Calculated properties

At the optB86b-vdW level, NiSO₄·H₂O [C2/c] shows an energy of formation of -1.2 eV per atom. In experiments on SmFeO3 (Pnma), the formation enthalpy is -1355 kJ/mol (298.15 K, solid-state electrochemical cells and DSC). At the LDA level, orthoferrite SmFeO₃ [Pnma] shows an energy of formation of -2.7 eV per atom. According to revPBE, half-Heusler GdPdBi has an energy of formation of -0.9 eV per atom. As measured, PbHfO3 (Pbam) has a volume of 13.97 Å³/atom (diffraction). At the HSEsol level, orthorhombic PbHfO₃ [Pbam] shows a volume of 14 Å³ per atom. Experimentally, Tl3AsS4 (Pnma) has a = 8.894, b = 10.855, c = 9.079 Å (diffraction, on the paper's own axes). At the MS2 level, Tl₃AsS₄ fangite shows a lattice constant a of 9.023 Å, a lattice constant b of 10.829 Å and a lattice constant c of 9.135 Å. Experiment gives LaAlO3 (R-3c) a = 3.791 Å (rhombohedral perovskite, pseudocubic cell). At the AM05 level, rhombohedral perovskite LaAlO₃ shows a lattice constant a of 5.359 Å and a lattice constant c of 13.062 Å. At the revTPSS level, Al₂W₃O₁₂ [Pbcn] shows a calculated least direct gap of 4.66 eV. According to r²SCANh, Pb4FeSb6S14 [P21/c] has a spin moment of Fe of 3.46 μB. According to rVV10, CdCl2-type NiI₂ [R-3m] has a volume of 30 Å³ per atom. According to HSE06, corrected for spin-orbit coupling, ZrI₃ [Pmmn] has a calculated band gap of 1.1 eV. Experimentally, Tl6SI4 (P4/mnc) has a = 9.176, c = 9.588 Å (293 K, diffraction). At the vdW-DF2 level, Tl₆SI₄ [P4/mnc] shows a lattice constant a of 9.719 Å and a lattice constant c of 10.126 Å. When IrAl (Pm-3m) is measured, the formation enthalpy is -185 kJ/mol (give or take 0.018, by direct synthesis calorimetry). At the MACE-MPA-0 (a learned potential that was trained on PBE), at its own relaxed structure and not DFT's level, B2 IrAl shows an energy of formation of -1.0 eV per atom. Experiment gives MgCu2 (Fd-3m) a volume of 14.42 Å³/atom (diffraction). According to r²SCAN, at 300 K with vibrations, C15 MgCu₂ has a volume of 14 Å³ per atom. In experiments on CoCO3 (R-3c), a = 4.658, c = 14.958 Å (calcite type (cobalticalcite), 299 K, X-ray diffraction). According to AM05, CoCO₃ [R-3c] has a lattice constant a of 4.610 Å and a lattice constant c of 14.708 Å. According to vdW-DF-cx, KPb₂Cl₅ [P2₁/c] (remark: it relaxed far from the starting structure) has an elastic constant C33 of 38.1 GPa, an elastic constant C44 of 12.9 GPa and an elastic constant C66 of 16.5 GPa. According to LDA, orthorhombic SrBi₂Nb₂O₉ (remark: the highest of several in any direction) has a LO phonon at Γ of 890 cm⁻¹. When CaMgSi (Pnma) is measured, the volume is 22.93 Å³/atom (296 K, diffraction). At the rVV10 level, CaMgSi [Pnma] shows a volume of 23 Å³ per atom. Experiment gives KZn4(BO3)3 (P2/c) a volume of 12.70 Å³/atom (diffraction). According to MS2, KZn₄(BO₃)₃ [P2/c] has a volume of 13 Å³ per atom. At the LDA level, Ce₃Ga₃Ge₂O₁₀S₃ [P-62c] shows a lattice constant a of 9.951 Å and a lattice constant c of 7.253 Å. According to revTPSS, alpha-WB [I4₁/amd] has an elastic constant C33 of 626 GPa, an elastic constant C44 of 247 GPa and an elastic constant C66 of 281 GPa. According to r2SCAN, Pd3P2S8 [P-3m1] has a cohesive energy of 3.68 eV per atom. At the optB88-vdW level, BiTeCl [P6₃mc] shows a volume of 34 Å³ per atom. Experiment gives BaZn2As2 (tetragonal ThCr2Si2-type (beta), I4/mmm) a band gap of 0.23 eV (ceramic, four-probe dc conductivity). According to r²SCAN0, alpha-BaZn2As2 [Pnma] has a calculated band gap of 1.6 eV. In experiments on BiB3O6 (C2), the static permittivity is 13.8 (α, single crystal, 298 K, eps33 component, constant stress, impedance method). According to r²SCAN+D4, alpha-BiB₃O₆ [C2] has a static permittivity of 9.